Simulation summary

When iridium(IV) fluoride in #64 is calculated with r²SCAN+rVV10 shifted to the HSE06 gap, the refractive index in the long-wavelength limit is 2.09, the ε_inf is 4.36, the real part of the complex refractive index at 589 nm is 1.99, the long-wavelength birefringence is 0.288, the birefringence Δn at 589 nm is 0.381 and the direct-transition absorption onset at α = 1 × 10⁴ cm⁻¹ is 1.84 eV.
We ran r²SCAN shifted to the HSE06 gap on Cr2RuSe4 in #2 and found that its refractive index in the long-wavelength limit is 4.02, its ε_inf is 16.1, its real part of the complex refractive index at 589 nm is 3.75, its long-wavelength birefringence is 0.563, its birefringence Δn at 589 nm is 0.460 and its direct-transition absorption onset at α = 1 × 10⁴ cm⁻¹ is 0.86 eV.
When Bi2OSr4 in #11 is calculated with r²SCAN+rVV10 shifted to the HSE06 gap, the refractive index in the long-wavelength limit is 3.06, the ε_inf is 9.34, the real part of the complex refractive index at 589 nm is 3.61, the long-wavelength birefringence is 0.202, the birefringence Δn at 589 nm is 0.340 and the direct-transition absorption onset at α = 1 × 10⁴ cm⁻¹ is 0.81 eV.
When Sr2Sb2O5 in Pnma is calculated with r²SCAN shifted to the HSE06 gap, the refractive index in the long-wavelength limit is 2.00, the ε_inf is 4.00, the real part of the complex refractive index at 589 nm is 2.09, the long-wavelength birefringence is 0.114, the birefringence Δn at 589 nm is 0.188 and the constringence is 14.
When AgPRbS3 in #12 is calculated with r²SCAN+rVV10 shifted to the HSE06 gap, the refractive index in the long-wavelength limit is 2.21, the ε_inf is 4.91, the real part of the complex refractive index at 589 nm is 2.33, the long-wavelength birefringence is 0.053, the birefringence Δn at 589 nm is 0.092 and the constringence is 13.
When Ca2MnO6W in #146 is calculated with r²SCAN+U shifted to the HSE06 gap, the refractive index in the long-wavelength limit is 2.12, the ε_inf is 4.49, the real part of the complex refractive index at 589 nm is 2.21, the long-wavelength birefringence is 0.030, the birefringence Δn at 589 nm is 0.033 and the constringence is 14.
When AsF3 in Pna21 is calculated with r²SCAN+rVV10 shifted to the HSE06 gap, the refractive index in the long-wavelength limit is 1.57, the ε_inf is 2.47, the real part of the complex refractive index at 589 nm is 1.59, the long-wavelength birefringence is 0.035, the birefringence Δn at 589 nm is 0.040 and the constringence is 48.
We ran r²SCAN shifted to the HSE06 gap+SOC on Ba2BiCl in #166 and found that its refractive index in the long-wavelength limit is 2.73, its ε_inf is 7.47, its real part of the complex refractive index at 589 nm is 2.98, its long-wavelength birefringence is 0.052, its birefringence Δn at 589 nm is 0.618 and its direct-transition absorption onset at α = 1 × 10⁴ cm⁻¹ is 1.14 eV.
When strontium nickel molybdate in #87 is calculated with r²SCAN+U shifted to the HSE06 gap, the refractive index in the long-wavelength limit is 2.26, the ε_inf is 5.11, the real part of the complex refractive index at 589 nm is 2.37, the long-wavelength birefringence is 0.003, the birefringence Δn at 589 nm is 0.009 and the constringence is 15.
We ran r²SCAN shifted to the HSE06 gap on As2Ba3O16P4 in #15 and found that its refractive index in the long-wavelength limit is 1.70, its ε_inf is 2.89, its real part of the complex refractive index at 589 nm is 1.72, its long-wavelength birefringence is 0.033, its birefringence Δn at 589 nm is 0.037 and its constringence is 56.
We ran r²SCAN shifted to the HSE06 gap on scheelite-type thorium orthogermanate and found that its refractive index in the long-wavelength limit is 1.94, its ε_inf is 3.78, its real part of the complex refractive index at 589 nm is 1.97, its long-wavelength birefringence is 0.000, its birefringence Δn at 589 nm is 0.001 and its constringence is 51. When ThGeO4 (I41/amd) is measured, the refractive index is 1.954 (at 589 nm, along c, polarizing microscope).
When AgAuBr2 in C2/m is calculated with r²SCAN+rVV10 shifted to the HSE06 gap, the refractive index in the long-wavelength limit is 2.27, the ε_inf is 5.17, the real part of the complex refractive index at 589 nm is 2.41, the long-wavelength birefringence is 0.224, the birefringence Δn at 589 nm is 0.251 and the constringence is 11.
We ran r²SCAN+U+rVV10 shifted to the HSE06 gap on chromous bromide in #12 and found that its refractive index in the long-wavelength limit is 1.94, its ε_inf is 3.75, its real part of the complex refractive index at 589 nm is 1.98, its long-wavelength birefringence is 0.165, its birefringence Δn at 589 nm is 0.185 and its constringence is 26.
We ran r²SCAN+rVV10 shifted to the HSE06 gap on LaNaPo2 in #166 and found that its refractive index in the long-wavelength limit is 2.75, its ε_inf is 7.57, its real part of the complex refractive index at 589 nm is 3.23, its long-wavelength birefringence is 0.157, its birefringence Δn at 589 nm is 0.284 and its direct-transition absorption onset at α = 1 × 10⁴ cm⁻¹ is 2.61 eV.
We ran r²SCAN+rVV10 shifted to the HSE06 gap on KCu2HfBr8 in P-1 and found that its refractive index in the long-wavelength limit is 2.25, its ε_inf is 5.05, its real part of the complex refractive index at 589 nm is 1.86, its long-wavelength birefringence is 0.476, its birefringence Δn at 589 nm is 0.592 and its direct-transition absorption onset at α = 1 × 10⁴ cm⁻¹ is 0.95 eV.
When C16H6O8Pb2 in #12 is calculated with r²SCAN+rVV10 shifted to the HSE06 gap, the refractive index in the long-wavelength limit is 2.00, the ε_inf is 4.00, the real part of the complex refractive index at 589 nm is 2.09, the long-wavelength birefringence is 0.468, the birefringence Δn at 589 nm is 0.568 and the constringence is 13.